Computed values

monoclinic Al3GaSe6 (aluminum gallium selenide) (Cm, No. 8), (001)-plane biaxial strain: +3%, cell clamped out of plane
functional: DFT-r2SCAN
direction-averaged hole mass m_h (harmonic mean): 0.671 m₀
strain energy: 10.46 meV atom⁻¹
average in-plane stress (tensile positive): 1.957 GPa

TaZn3 (P-6m2)
functional: DFT-r2SCAN
C13: 71.70 GPa
C33: 222.3 GPa
C44: 65.96 GPa
Poisson's ratio (Hill): 0.339
longitudinal wave velocity of the polycrystalline aggregate: 4.180 km s⁻¹
speed of sound (shear waves, polycrystal): 2.063 km s⁻¹

monoclinic C12H8AgN5Se3 (C2, No. 5)
functional: r2SCAN+D3(BJ)
formation energy: 0.15 eV/atom

triclinic Ag4GeS6Si (P1, No. 1)
functional: WC
calculated band-gap energy: 0.78 eV

hexagonal LaPdPb intermetallic (P-6m2, No. 187), in the LaPdGa lattice
functional: DFT-r2SCAN
mean density of states in a window of roughly ±0.2 eV centred on E_F: 0.615 states/eV per atom
Fermi velocity averaged over the Fermi surface: 4.211 10⁵ m/s

tetragonal Y2AgCd intermetallic (P4/mmm, No. 123), under biaxial strain of +3.6% in the (001) plane
functional: DFT-r2SCAN
remark: doubtful
strain energy: 20.10 meV atom⁻¹

tetragonal CaTiN2 (calcium titanium nitride) (I-42d, No. 122)
functional: DFT-HSE06
remark: doubtful
average electron effective mass: 1.23 m₀

Mg2STe (P1)
functional: DFT-PBEsol
formation energy: -1.08 eV/atom

orthorhombic CaAu5Pb2 intermetallic (Immm, No. 71)
functional: DFT-PBEsol
wavenumber of the lowest-lying optical phonon at the Brillouin zone centre (negative if imaginary): 39.68 1/cm

K4TiVF10 (C2/m)
functional: DFT-PBEsol
crystallographic density D_x: 2.791 g cm⁻³
average distance from each atom to its closest neighbor: 2.111 angstrom
unit cell dimension a: 7.172 angstrom
lattice constant b: 11.24 angstrom
unit-cell edge length c: 7.171 angstrom
β (conventional cell): 113.6 deg

Sr4Cr3O10 (I4/mmm), +1.6% biaxial strain in the (001) plane
functional: CHGNet 0.3.0 (machine-learned potential)
remark: not the ground state
strain energy: 1.997 meV atom⁻¹
average in-plane stress (tensile positive): 1.969 GPa

orthorhombic YGa intermetallic (Cmcm, No. 63), -1% uniaxial strain parallel to [100]
functional: DFT-r2SCAN
V/N: 23.8 A^3/atom
observed: unstrained YGa (Cmcm): volume 23.79 Å³/atom (diffraction)